{"compound": "SnTe", "space_group": "Pnma", "system": "-0.5% uniaxial strain along [010]", "method": "rev-vdW-DF2", "volume per atom [Å³/atom]": 32.1, "expt.": "unstrained SnTe (Fm-3m): volume 31.45 Å³/atom (diffraction)"}
{"compound": "InAl3STe5", "space_group": "Cm", "method": "r²SCAN", "calculated lowest direct band-gap energy E_dir [eV]": 1.175}